* α-cobalt metal in P6_3/mmc: optB86b-vdW modulus of elasticity in shear (isotropic) 114 GPa, polycrystalline Young's modulus E 294 GPa, ν (polycrystalline) 0.289, elastic constant C11 392 GPa, elastic constant C12 183 GPa, elastic constant C13 125 GPa [measured: shear modulus = 74.82 GPa (polycrystal, 298 K), Young's modulus = 207 GPa (hcp), Poisson's ratio = 0.31 (hexagonal), C11 = 307 GPa (hcp), C12 = 165 GPa (hcp, single crystal, 298 K, adiabatic), C13 = 102.7 GPa (hcp, single crystal, 298 K)]
* Mn2SiO4 in Pnma: AM05 modulus of elasticity in shear (isotropic) 41.8 GPa, polycrystalline Young's modulus E 112 GPa, ν (polycrystalline) 0.344, elastic constant C11 150 GPa, elastic constant C12 86.5 GPa, elastic constant C13 80.9 GPa [measured: shear modulus = 54.6 GPa (ultrasonic resonance), Poisson's ratio = 0.315 (300 K, isotropic, derived from measured elastic moduli)]
* zircon-type terbium orthovanadate: LAK modulus of elasticity in shear (isotropic) 52.7 GPa, polycrystalline Young's modulus E 141 GPa, ν (polycrystalline) 0.335, elastic constant C11 252 GPa, elastic constant C12 54.0 GPa, elastic constant C13 92.1 GPa [measured: C11 = 240 GPa, C12 = 55 GPa]
* scandium orthoaluminate perovskite in Pnma: vdW-DF-cx modulus of elasticity in shear (isotropic) 125 GPa, polycrystalline Young's modulus E 316 GPa, ν (polycrystalline) 0.259, elastic constant C11 443 GPa, elastic constant C12 152 GPa, elastic constant C13 137 GPa [measured: shear modulus = 140 GPa (perovskite, isotropic aggregate)]